DFT results

DFT-r2SCAN gives SrCa3O4 [Cmmm, #65] a volume of 14.6 Å³ per atom.

DFT-r2SCAN predicts that Tc2FeRh [I-4m2, #119] has a volume of 13.6 Å³ per atom.

DFT-r2SCAN gives Ga7Te10 [R32, #155] a volume of 32.6 Å³ per atom. Measurements on it find a volume of 31.10 Å³/atom (diffraction).

r2SCAN+rVV10 predicts that MgC2S2O6F6 [R-3, #148] has a volume of 12.6 Å³ per atom.

DFT-r2SCAN predicts that BaAl4O7 [Pnma, #62] has a volume of 13.5 Å³ per atom.

r2SCAN+rVV10 gives TlGaSe2 [I4/mcm, #140] a volume of 25.8 Å³ per atom. Experiment gives TlGaSe2 (I4/mcm) a volume of 26.01 Å³/atom (diffraction).

DFT-r2SCAN gives La3Zn3Si2 [Cmcm] a volume of 23.0 Å³ per atom.

r2SCAN+rVV10 predicts that C4P2F12 [P-1, #2] has a volume of 12.9 Å³ per atom.

r2SCAN+D4 predicts that Tb2SBr2 [R-3m, #166] has a volume of 26.5 Å³ per atom.

DFT-r2SCAN gives Gd3MgO [Pm-3m, #221] a volume of 23.4 Å³ per atom.

r2SCAN+rVV10 predicts that Bi2O2(SO4) [Pnma] has a volume of 12.8 Å³ per atom.

r2SCAN+rVV10 gives Nd2Te5 [Cmcm, #63] a volume of 31.1 Å³ per atom. As measured, it has a volume of 30.62 Å³/atom (diffraction).

r2SCAN+rVV10 gives HfNbB2 [Amm2, #38] a volume of 12.1 Å³ per atom.

DFT-r2SCAN gives La3NiZn3 [Cmcm, #63] a volume of 23.5 Å³ per atom.

r2SCAN+rVV10 gives Mg24Zn7NiTe32 [R3m, #160] a volume of 32.0 Å³ per atom.

DFT-r2SCAN predicts that Ga5Ge [Cmmm] has a volume of 18.1 Å³ per atom.

r2SCAN+rVV10 predicts that AlZr3N2 [P63/mmc] has a volume of 14.8 Å³ per atom.

r2SCAN+rVV10 gives L12-ordered AgAu3 a volume of 17.1 Å³ per atom.

DFT-r2SCAN gives Hg2CdTe2Se [P3m1, #156] a volume of 33.2 Å³ per atom.

DFT-r2SCAN gives ZrTi3Ge2 [I4mm] a volume of 17.4 Å³ per atom.

DFT-PBEsol predicts that Y3In [P63/mmc] has a volume of 27.5 Å³ per atom.

r2SCAN+rVV10 predicts that Na4ZrS4 [P42/nmc, #137] has a volume of 23.9 Å³ per atom.

r2SCAN+rVV10 gives Tl16Hg7TaTe16 [P1] a volume of 33.4 Å³ per atom.

DFT-r2SCAN predicts that Y2MnSi2 [C2/m] has a volume of 20.2 Å³ per atom.

r2SCAN+rVV10 gives Ca5Zr3F22 [P21212, #18] a volume of 12.0 Å³ per atom. When Ca5Zr3F22 (P21212) is measured, the volume is 12.21 Å³/atom (296 K, diffraction).

r2SCAN+rVV10 gives K5Br4Cl [R-3m, #166] a volume of 34.0 Å³ per atom.

DFT-r2SCAN predicts that Ti5Nb5Ge6 [Amm2] has a volume of 16.8 Å³ per atom.

r2SCAN0 predicts that Sr24CeHf5O36 [P-3, #147] has a volume of 15.7 Å³ per atom.

DFT-r2SCAN predicts that BaLaN4 [C2, #5] has a volume of 16.3 Å³ per atom.

HSE06+D3 gives GaB31N32 [Imm2, #44] a volume of 9.0 Å³ per atom.

DFT-r2SCAN predicts that MgPd6Si4 [P-6m2, #187] has a volume of 14.9 Å³ per atom.

r2SCAN+U predicts that PrMoO4 [C2/c] has a volume of 13.5 Å³ per atom.